First-principles data

r2SCAN+U run on orthorhombic Cr2Mo3O12 (Pbcn) finished: bandgap pressure coefficient αP = -54.6 meV/GPa, calculated band gap volume deformation potential = 2.17 eV, calculated volume deformation potential of the minimum direct band gap = 1.76 eV, d ln M/d ln V = 0.05, K = 39.7 GPa [measured: Cr2Mo3O12 (monoclinic P2_1/a (alpha), P21/c): bulk modulus = 28.7 GPa (high-pressure synchrotron powder XRD)]
r2SCAN+rVV10 run on C8H5F3N2 (P3_2) finished: bandgap pressure coefficient αP = -117 meV/GPa, calculated band gap volume deformation potential = 1.34 eV, calculated volume deformation potential of the minimum direct band gap = 1.34 eV, K = 11.4 GPa
r2SCAN run on Ag6ClF5 (C2/m) finished: bandgap pressure coefficient αP = -19.2 meV/GPa, calculated band gap volume deformation potential = 0.78 eV, calculated volume deformation potential of the minimum direct band gap = -0.38 eV, K = 40.9 GPa
r2SCAN+U run on YFeF5 (C2/c) finished: bandgap pressure coefficient αP = -5.6 meV/GPa, calculated band gap volume deformation potential = 0.51 eV, calculated volume deformation potential of the minimum direct band gap = 0.50 eV, d ln M/d ln V = 0.02, K = 91.7 GPa
r2SCAN+rVV10 run on Ba2ZnHfS5 (Cmc2_1) finished: bandgap pressure coefficient αP = -44.9 meV/GPa, calculated band gap volume deformation potential = 2.28 eV, calculated volume deformation potential of the minimum direct band gap = 1.90 eV, K = 50.8 GPa
r2SCAN+rVV10 run on C6H5K2NaO7 (P-1) finished: bandgap pressure coefficient αP = -20.9 meV/GPa, calculated band gap volume deformation potential = 0.59 eV, calculated volume deformation potential of the minimum direct band gap = 0.63 eV, K = 28.3 GPa
r2SCAN run on Ga8BiAs7 (F-43m) finished: bandgap pressure coefficient αP = 91.9 meV/GPa, calculated band gap volume deformation potential = -6.14 eV, K = 66.8 GPa
r2SCAN+U run on Sr2TiVO6 (C2/m) finished: bandgap pressure coefficient αP = -11.6 meV/GPa, calculated band gap volume deformation potential = 2.20 eV, calculated volume deformation potential of the minimum direct band gap = 1.26 eV, d ln M/d ln V = 0.54, K = 189 GPa